Task: estimate the r²SCAN result for Mn2SnS4 (Cmmm, No. 65) (shear strain of +1.5% between the [010] and [100] directions) (remark: without LO-TO splitting).
Answer: maximum zone-center phonon frequency (no LO-TO splitting) 307 cm⁻¹

Q: What does HSE06 give for Cd4ZnTe5 (I-4m2)?
A: The length of lattice vector a is 4.572 angstrom, the c is 32.54 angstrom, the mass density is 5.630 g/cm³ and the average nearest-neighbor distance is 2.793 angstrom.

Q: What does HSE06+D3 give for HfS2 (hafnium disulphide) (R-3m, No. 166) (external pressure of 1.5 GPa)?
A: The theoretical E_gap is 1.58 eV.
Experiment gives HfS2 (1T octahedral layered, P-3m1) at ambient pressure a band gap of 1.96 eV.

Task: estimate the HSE06 result for NiPdAu2Sn8 (I4/mmm, No. 139).
Answer: polycrystalline longitudinal sound velocity 3.160 km s⁻¹, polycrystalline shear wave velocity 0.901 km s⁻¹ and θ_D^el 107.1 K